compound & space group & case & method & cell volume per atom [Å3/atom] & expt. \\
\hline
NbW₂ & Fmmm, no. 69 & - & MACE-MPA-0 (machine-learned potential) & 16.7 & - \\
Co₂Si & P6₃/mmc, no. 194 & - & r²SCAN & 10.3 & Co2Si (Pnma): volume = 10.89 Å³/atom (diffraction) \\
beta-Si₃N₄ & - & +1% biaxial strain in the (0001) plane & GGA-PBEsol & 10.6 & unstrained Si3N4 (P63/m): volume = 10.40 Å³/atom (295 K, diffraction) \\
GeSiN₂ & R3m, no. 160 & - & PBE+D3(BJ) & 13.2 & - \\
GaAlAsSb & P3m1, no. 156 & +3.6% uniaxial strain along [1-100] & r²SCAN & 26.6 & - \\
K₂ZrMoO₆ & P4/mmm, no. 123 & at 4 GPa & r²SCAN & 13.0 & - \\
CaRuO2Se & P4/mmm & at 5 GPa & GGA-PBE & 15.5 & - \\
Ge₂ZrSnO₆ & I4mm, no. 107 & at 6 GPa & RPBE & 13.8 & - \\
FeOCl & P2/c, no. 13 & -1.5% uniaxial strain along [100] & rVV10 & 16.1 & unstrained FeOCl (Pmmn): volume = 16.47 Å³/atom (diffraction) \\
LaBiGa₂O₆ & P4/mmm, no. 123 & at 12 GPa & PET-OMat-S (machine-learned potential) & 11.2 & - \\
InAlP₂ & P-4m2, no. 115 & - & rVV10 & 23.6 & - \\
SrMg₂Pb & P4/mmm, no. 123 & - & r²SCAN & 30.4 & - \\
YbMn2Sb2 & P-3m1 & -3% biaxial strain in the (0001) plane & GGA-PBEsol & 23.0 & unstrained YbMn2Sb2 (P-3m1): volume = 26.35 Å³/atom (diffraction) \\
GeSi₄ & R3m, no. 160 & -1% biaxial strain in the (10-10) plane & GFN1-xTB (tight binding) & 22.1 & - \\
Co₂PtNi & C2/m, no. 12 & +3.6% biaxial strain in the (001) plane & MACE-MPA-0 (machine-learned potential) & 12.8 & - \\
PbHgSSe & Pmm2, no. 25 & - & GGA-PBEsol & 25.3 & - \\
In₄P₃As & R-3m, no. 166 & - & GGA-PBE & 22.3 & - \\
HfCl₄ & P2/c, no. 13 & - & optB88-vdW & 26.7 & volume = 27.35 Å³/atom (diffraction) \\
Na₂Cd₃Se₄ & P-43m, no. 215 & - & PBE+D3(BJ) & 27.7 & - \\
NiAs-type MnTe & - & - & GGA-PBE & 23.3 & volume = 26.62 Å³/atom (diffraction) \\
Bi₂Te & P-3m1, no. 164 & +1.5% biaxial strain in the (0001) plane & SevenNet-l3i5 (machine-learned potential) & 36.3 & - \\
CoCu & P4/mmm & - & MEAM (force field) & 11.6 & - \\
WMoO₆ & Pmm2, no. 25 & -2.4% biaxial strain in the (001) plane & PET-OMat-S (machine-learned potential) & 14.0 & - \\
B2 AgZn & - & - & r²SCAN & 15.5 & volume = 15.72 Å³/atom (diffraction) \\